DFT results

Calculations on Fe3Co2Ni (#65) with EAM (force field) (remark: doubtful: it relaxed to a cell whose proportions differ from the given one's by over 8%) yield a volume of 11.4 Å³ per atom.

As measured, BAs (F-43m) has a volume of 13.63 Å³/atom (diffraction). Calculations on w-BAs with GFN1-xTB (tight binding) yield a volume of 13.1 Å³ per atom.

With DFT (PBE), we obtain for TiSiC2 (#186) a volume of 11.8 Å³ per atom.

Calculations on Sn2SbTaO6 (#25) with rev-vdW-DF2 yield a volume of 15.9 Å³ per atom.

Experiment gives unstrained CrO3 (Ama2) a volume of 14.71 Å³/atom (diffraction). With PET-OMAD-S+D3(BJ) (machine-learned potential), we obtain for CrO3 (#40) (uniaxial strain ε = +0.75% along [001]) a volume of 13.8 Å³ per atom.

As measured, YNbO4 (C2/c) has a volume of 12.22 Å³/atom (diffraction). Calculations on YNbO4 (#115) with AM05 yield a volume of 11.4 Å³ per atom.

Calculations on Zn2SnGeO6 (#146) (16 GPa) with rigid-ion Morse (force field) yield a volume of 9.7 Å³ per atom.

With DFT (PBEsol), we obtain for GeBiSbS4 (I-4m2) a volume of 23.1 Å³ per atom.